First-principles data

* B2 CsBr: RPBE elastic constant C33 21.8 GPa, elastic constant C44 1.4 GPa, elastic constant C66 1.4 GPa; vs observed: C44 = 7.5 GPa (CsCl type, single crystal, 298 K)
* AuCl3 (P21/c): DFT-r2SCAN volume 27.9 Å³/atom; vs observed: volume = 26.81 Å³/atom (diffraction)
* perovskite KMgF₃: SCAN isotropic shear modulus 54.9 GPa, isotropic Young's modulus 135 GPa, isotropic Poisson's ratio 0.230, elastic constant C11 163 GPa, elastic constant C12 43.6 GPa, elastic constant C13 43.6 GPa; vs observed: shear modulus = 48.8 GPa, Poisson's ratio = 0.234 (cubic perovskite, 298 K, Hill average of single-crystal elastic constants, ultrasonic pulse), C11 = 138 GPa, C12 = 43.6 GPa
* A15 Zr₃Au: r²SCAN+rVV10 volume 20.7 Å³/atom; vs observed: volume = 20.64 Å³/atom (diffraction)
* rock-salt BaSe (Fm-3m): r²SCAN+D4 bulk modulus 40 GPa; vs observed: bulk modulus = 39.6 GPa (298 K, isothermal)
* Sc5Sn3 (P63/mcm): DFT-HSE06 formation energy -0.75 eV/atom
* cubic double perovskite Ba₂YTaO₆: PBE+D3 (remark: of the electrons alone, at long wavelengths) refractive index 2.15, birefringence 0.000
* marcasite-type FeSe₂: HSE06+D3 net magnetic moment 0.00 μB/atom
* Cs2In2(Te4O10)(TeO3)2 (P-1), on the r2SCAN structure: DD-RSH-CAM with spin-orbit coupling computed least direct gap 5.86 eV
* cementite (Fe₃C): RPBE volume 9.7 Å³/atom; vs observed: volume = 9.67 Å³/atom (100 K, diffraction)
* monoclinic NiP₂: revPBE lattice constant a 6.574 Å, lattice constant b 5.630 Å, lattice constant c 5.652 Å, cell angle β 119.35 degrees; vs observed: a = 6.374, b = 5.616, c = 5.629 Å (single crystal, 100 K, single-crystal X-ray diffraction, on the paper's own axes)
* CsErZnTe₃ (Cmcm): BEEF-vdW formation energy -1.11 eV/atom
* nine-layer rhombohedral BaRuO₃: r²SCAN+D4 net magnetic moment 0.13 μB/atom; vs observed: BaRuO3 (3C cubic perovskite, Pm-3m): saturation moment per atom = 0.16 μB
* ZnMoO₄ (P1̄): r²SCAN0 computed least direct gap 6.45 eV; vs observed: optical gap = 3.96 eV (roughly, as the cut-off of a 2 mm thickness, at an unstated temperature, by optical transmission, on a single crystal)
* LiSrAl3N4 (P-1): r²SCAN+D4 volume 11.4 Å³/atom
* delafossite CoPdO2 (R-3m): PBE+U volume 10.6 Å³/atom